Calculated properties

| crystal | symmetry | system | measured | functional | average volume per atom [Å3/atom] |
|---|---|---|---|---|---|
| tetragonal RhCu4Al5 | #123 | - | - | LAK | 13.4 |
| orthorhombic FeB | #63 | +1.2% biaxial strain in the (001) plane | unstrained FeB (Pnma): volume 8.23 Å³/atom (300 K, diffraction) | MACE-MPA-0 (machine-learned potential) | 7.9 |
| TlSe-type In0.5Ga0.5Te | - | - | - | PET-OMAD-S (machine-learned potential) | 28.4 |
| Sn4SSe3 | R-3m | -1.2% uniaxial strain along [1-100] | - | r²SCAN | 26.4 |
| rhombohedral ThOHCl | #166 | - | - | LDA | 16.0 |
| tetragonal B2PAs | #115 | +0.75% biaxial strain in the (100) plane | - | GFN1-xTB (tight binding) | 12.7 |
| monoclinic ordered Cs0.5Rb0.5KAuP | #6 | - | - | PBEsol+D3(BJ) | 27.4 |
| rhombohedral ordered Hf0.5Zr1.5Mo3Cr | #160 | - | - | MACE-MPA-0 (machine-learned potential) | 17.4 |
| rhombohedral ordered Mg0.5Zn0.5O | #160 | at 6 GPa | - | vdW-DF | 12.2 |
| tetragonal CaSiN2 | #122 | - | CaSiN2 (Pbca): volume 12.11 Å³/atom (150 K, diffraction) | HSE | 12.0 |
| ScIn2GaN4 | P3m1 | - | - | LAK | 14.8 |
| rhombohedral Ti2S3 | #166 | - | - | r2SCAN+rVV10 | 17.8 |
| tetragonal Zr4PtCu | #123 | - | - | r²SCAN | 19.7 |
| tetragonal ordered CuIn0.5Al0.5S2 | #82 | - | - | r2SCAN+D3(BJ)-ATM | 19.5 |
| rhombohedral SrTiO3 | #148 | - | SrTiO3 (Pm-3m): volume 11.91 Å³/atom (diffraction) | vdW-DF-cx | 13.2 |
| orthorhombic Sc2GaN3 | #71 | +2.4% biaxial strain in the (001) plane | - | CHGNet 0.3.0 (machine-learned potential) | 11.2 |
| tetragonal OsGa3 | #136 | -2.4% biaxial strain in the (001) plane | - | PET-OMat-S (machine-learned potential) | 18.1 |
| SiC | Imm2 | at 16 GPa | SiC (24-layer polytype, R3m) at ambient pressure: volume 10.37 Å³/atom (diffraction) | r²SCAN | 10.5 |
| tetragonal MgV2Ga4 | #139 | - | - | HSE | 15.4 |
| MgNi2Al | Fm-3m | - | - | HSE | 12.6 |
| orthorhombic ordered In0.6Al0.4P0.8Sb0.2 | #44 | -0.8% uniaxial strain along [100] | - | r²SCAN | 25.1 |
| orthorhombic AgAlSTe | #24 | - | - | GGA-PBEsol | 24.9 |
| SnCl2 | C2/m | - | SnCl2 (Pnma): volume 26.49 Å³/atom (diffraction) | r2SCAN+rVV10 | 27.0 |
| hexagonal Y3Sc3RhSi2 | #189 | - | - | vdW-DF3-opt2 | 22.0 |
| Ca2O2BrCl2 | C2/m | - | - | OFR2 | 20.7 |
| tetragonal Y4Ir2AgAuC2 | #139 | - | - | PET-OMat-S (machine-learned potential) | 19.5 |
| zinc-blende ZnSe | #216 | +1% biaxial strain in the (110) plane | unstrained ZnSe (F-43m): volume 22.76 Å³/atom (diffraction) | r²SCAN | 23.0 |
| hexagonal Xe | #194 | at 1.5 GPa | - | HSE06+D3 | 51.5 |
| monoclinic ordered K0.5Rb0.5IO3 | #6 | - | - | BLYP | 20.8 |
| tetragonal CrFe2Rh | #139 | - | - | MACE-MPA-0 (machine-learned potential) | 12.4 |
| KTlAgTaSe4 | I222 | - | - | rev-vdW-DF2 | 27.1 |
| tetragonal LaAg2Al2 | #139 | +0.75% biaxial strain in the (110) plane | - | LDA | 20.5 |